HSE06 gives YTiBO5 (C2/c) a theoretical bandgap of 4.37 eV.
r2SCAN predicts that Sr2AmO4 (Pbam) has a theoretical bandgap of 0.89 eV.
HSE06 gives Ce₂PbCs₂Se₆ (C2/m) a theoretical bandgap of 1.64 eV.
HSE06 predicts that ZnKB₃O₆ (P1̄) has a theoretical bandgap of 6.41 eV.
r2SCAN predicts that Cu₃FeSc₄ (P4/mmm) has a theoretical bandgap of 0.00 eV.
HSE06 gives Bi₄Te₅Se (C2/m) a theoretical bandgap of 0.06 eV.
HSE06 gives V₃ScSr₄O₁₂ (I4/mmm) a theoretical bandgap of 1.55 eV.
HSE06 gives UCrYO₆ (P3̄1c) a theoretical bandgap of 3.26 eV.
r²SCAN+U predicts that RhMn₂Na₂O₆ (C2/m) has a theoretical bandgap of 0.00 eV.
HSE06 predicts that Rb₄ICl₃ (I4/mmm) has a theoretical bandgap of 5.45 eV.
HSE06 predicts that alpha-PtO₂ (P6₃mc) has a theoretical bandgap of 3.05 eV. In the lab, PtO2 (P-3m1) shows a band gap of 1.3 eV (film, optical).
r2SCAN gives Y3ScGa12 (P4/mmm) a theoretical bandgap of 0.00 eV.